Formula  Space group  Case  Functional  Remark  Result  lab value
Mg2HfTi3O10  Cm  -  DFT-PBEsol  -  calculated maximum gap around the Fermi energy 2.978 eV; calculated electronic gap between occupied and empty levels 2.978 eV  -
Na2S2O7  P-1  neutral O vacancy (site 7 of 7), 44-atom cell  TPSSh  -  calculated maximum gap around the Fermi energy 5.862 eV; calculated electronic gap between occupied and empty levels 5.862 eV  -
Po2Bi2Se  R-3m  neutral polonium-on-selenium antisite (PoSe), 35-atom simulation cell  HISS  -  calculated maximum gap around the Fermi energy 0.408 eV; calculated electronic gap between occupied and empty levels 0.408 eV  -
HfPtS2Se2  P-3m1  bromine substituting for selenium (BrSe), 1 out of 8  r²SCANh  -  calculated maximum gap around the Fermi energy 0.881 eV; maximum local spin moment 0.113 Bohr magnetons  -
GeSe  -  Al substituting for Ge in a sheet, 11.1% Al  DFT-HSE06  -  calculated maximum gap around the Fermi energy 1.921 eV; maximum local spin moment 0.073 Bohr magnetons  -
SrLa2ZrO6  R3  -  DFT-HSE06  -  calculated maximum gap around the Fermi energy 5.718 eV; calculated electronic gap between occupied and empty levels 5.718 eV  -
InN  F-43m  P substituting for In, 1 in 16  DFT-HSE06  -  calculated maximum gap around the Fermi energy 0.347 eV; calculated electronic gap between occupied and empty levels 0.000 eV  undoped InN (zincblende, F-43m): band gap 0.61 eV (direct)
γ-InSe  -  tin substituting for selenium (SnSe) (site 2 of 2), 1 out of 14  HSE12s  -  calculated maximum gap around the Fermi energy 0.543 eV; calculated electronic gap between occupied and empty levels 0.543 eV; net magnetic moment of the simulation cell (spin only) 0.000 Bohr magnetons; maximum local spin moment 0.000 Bohr magnetons  undoped InSe (γ, R3m): band gap 1.25 eV (single crystal, 298 K, PL peak energy, exfoliated multilayer flake about 20 nm thick, photoluminescence)
MgCd3Hg2S6  Cm  -  DFT-HSE06  -  calculated maximum gap around the Fermi energy 1.651 eV; calculated electronic gap between occupied and empty levels 1.651 eV  -
Rb4CdP2  R-3m  germanium substituting for phosphorus (GeP), 1 out of 8  DD-RSH-CAM  doubtful  calculated maximum gap around the Fermi energy 1.171 eV; calculated electronic gap between occupied and empty levels 1.171 eV  -
kesterite Cu2ZnGeS4  I-4  Ru substituting for Ge, 1 in 4  DFT-HSE06  -  calculated maximum gap around the Fermi energy 1.409 eV; calculated electronic gap between occupied and empty levels 1.409 eV  undoped Cu2ZnGeS4 (kesterite, I-4): band gap 1.85 eV (direct)
AlPSSe3  P1  -  WC  -  calculated maximum gap around the Fermi energy 1.548 eV; calculated electronic gap between occupied and empty levels 1.548 eV  -
PdGeS3  C2/m  Pt substituting for Pd, 25% Pt  mBJ  -  calculated maximum gap around the Fermi energy 1.603 eV; calculated electronic gap between occupied and empty levels 1.603 eV  -
InGa2As3  P-4m2  -  DFT-HSE06  -  calculated maximum gap around the Fermi energy 0.861 eV; calculated electronic gap between occupied and empty levels 0.861 eV  -
CdHg2STe2  Cm  -  M06-SX  -  calculated maximum gap around the Fermi energy 0.882 eV; calculated electronic gap between occupied and empty levels 0.882 eV  -
MgInCl3  Pm-3m  -  DFT-HSE06  -  calculated maximum gap around the Fermi energy 4.350 eV; calculated electronic gap between occupied and empty levels 4.350 eV  -
Ga4Al2As5Sb  P1  selenium substituting for arsenic (SeAs) (site 2 of 5), 1 out of 10  DFT-HSE06  -  calculated maximum gap around the Fermi energy 1.049 eV; calculated electronic gap between occupied and empty levels 0.000 eV  -
ZnTe  P6422  rhodium substituting for zinc (RhZn), 1 out of 12  evGW0@r²SCAN  -  calculated maximum gap around the Fermi energy 0.576 eV; calculated electronic gap between occupied and empty levels 0.576 eV  undoped ZnTe (F-43m): band gap 2.39 eV (2 K)
Rb2K4Tl2SeCl7  P1  distant dopant pair  DFT-PBEsol  -  calculated maximum gap around the Fermi energy 1.983 eV; calculated electronic gap between occupied and empty levels 1.983 eV  -
2H-SnS2  -  scandium substituting for tin (ScSn), 1 out of 9  HSE06+D3(BJ)  -  calculated maximum gap around the Fermi energy 1.872 eV; calculated electronic gap between occupied and empty levels 0.000 eV  undoped SnS2 (P-3m1): band gap 2.31 eV
AgInPtO4  Imma  Pb substituting for In, 1 in 4  DFT-HSE06  -  calculated maximum gap around the Fermi energy 0.339 eV; calculated electronic gap between occupied and empty levels 0.339 eV; maximum local spin moment 0.172 Bohr magnetons  -
orthorhombic LaTaO4  -  -  vdW-DF3-opt1  -  calculated maximum gap around the Fermi energy 3.317 eV; calculated electronic gap between occupied and empty levels 3.317 eV  -
Zn3V2O8  Cmce  -  DFT-HSE06  -  calculated maximum gap around the Fermi energy 4.512 eV; calculated electronic gap between occupied and empty levels 4.512 eV  band gap 2.96 eV (powder, UV-vis absorption edge with integrating sphere)
WMo3Se6Te2  Cm  -  HSE06+D3(BJ)  -  calculated maximum gap around the Fermi energy 1.195 eV; calculated electronic gap between occupied and empty levels 1.195 eV  -